TaNi2B4 in Immm (at 3 GPa) was studied in r²SCAN, where its maximum distance from B to its first-shell neighbors equals 1.835 Å and its (V − V0)/V0 equals -1.040 %.
Within PET-MAD-S 1.6 (machine-learned potential), InGa3PSb3 in Amm2, no. 38 is found to have a bulk modulus K of 52 GPa.
Ca2PN3 in Cmce was studied in DD-PBE0, where its strong-absorption edge at α = 10 × 10⁴ cm⁻¹ equals 4.906 eV, its reflectivity at 589 nm equals 13.23 %, its 589 nm refractive index equals 2.143, its extinction coefficient at 589 nm equals 0.000, its 193 nm refractive index equals 2.566 and its extinction coefficient at 193 nm equals 0.716.
Within PET-OMat-S (machine-learned potential), Mg3SnGe5P6 in Cm (remark: without LO-TO splitting) is found to have an ω_max(Γ) of 316 1/cm.
HfNi2Al5 in I4/mmm, no. 139 ((001) biaxial strain, ε∥ = -4.5%, ε⊥ = 0) was studied in r²SCAN+rVV10, where its average DOS within approximately ±0.2 eV of the Fermi level equals 0.243 states/eV per atom, its energy relative to the unstrained structure equals 66.03 meV/atom and its average in-plane normal stress (+ tensile, − compressive) equals -18.44 GPa.
Within TASK, V2MoO8 in Cmm2 is found to have a hole effective mass mh* harmonically averaged over directions of 1.993 m_e.
Within GGA-PBEsol, Nb2Si in I4/mcm, no. 140 is found to have an atomic volume of 16.0 Å3/atom.
Within MACE-MPA-0 (machine-learned potential), InBPSb in P3m1, no. 156 (-3.6% uniaxial deformation along [1-100], cell otherwise fixed) is found to have an energy relative to the unstrained structure of 9.902 meV/atom and a uniaxial stress (tension positive) of -4.136 GPa.
Within WC, CaGeH6 in R-3, no. 148 is found to have a heat of formation of -0.05 eV atom⁻¹.
Na3ScCl6 in R3 was studied in r²SCAN (remark: doubtful), where its hole effective mass mh* harmonically averaged over directions equals 1.895 m_e.
Ta2Ag9Ni in P4/mmm was studied in GGA-PBEsol, where its atomic volume equals 16.5 Å3/atom.
Within DFT-LDA, Ta4NbV3Fe4 in P2/m, no. 10 is found to have an average DOS within approximately ±0.4 eV of the Fermi level of 1.215 states/eV per atom.
Within r²SCAN, Mn2Ru4SiGe in P4/mmm, no. 123 is found to have a net spin moment of 0.77 μB per atom.
As measured, In2O3 (Pbcn) has a = 7.929, b = 5.482, c = 5.59 Å (powder, on the paper's own axes). As measured, In2O3 (phase not stated) has a density of 7.179 g/cm³ (cubic). indium oxide (In2O3) in Pbcn, no. 60 was studied in r²SCAN, where its lattice parameter along the a axis equals 7.991 Å, its lattice parameter b equals 5.527 Å, its cell parameter along the c axis equals 5.621 Å, its mass per unit volume equals 7.427 g/cc, its mean NN distance equals 2.146 Å and its d_min(O–first shell) equals 2.139 Å.
ZnCu2Ag in P4/mmm, no. 123 was studied in OFR2, where its heat of formation equals 0.01 eV atom⁻¹.
Within r²SCAN+D3(BJ)-ATM, Nb3W5 in Im-3m, no. 229 is found to have an atomic volume of 16.4 Å3/atom.
FePt5Zn4 in P4/mmm, no. 123 was studied in r²SCAN+rVV10, where its calculated band-gap energy equals 0.00 eV.
Within PET-MAD-S 1.6 (machine-learned potential), V6C3N in R3, no. 146 is found to have a heat of formation of -0.80 eV atom⁻¹.
Sr3Mg2Ag2P4 in P-3m1, no. 164 was studied in r²SCAN, where its average electron effective mass equals 0.45 m_e.
V2WCr2 in R-3m was studied in GGA-PBEsol, where its atomic volume equals 12.7 Å3/atom.
MnRuRhGa in R3m, no. 160 (at 3 gigapascals) was studied in GGA-PBEsol, where its net spin moment equals 0.00 μB per atom.
Fe2InSe2 in I4/mmm was studied in revTPSS, where its heat of formation equals -0.17 eV atom⁻¹.
Pt5Cu2Al7 in Cmmm, no. 65 was studied in PET-OMat-S (machine-learned potential) (remark: without LO-TO splitting), where its ω_max(Γ) equals 319 1/cm.
Within DD-r²SCANH, AsNO in Cc, no. 9 is found to have a calculated band-gap energy of 5.32 eV.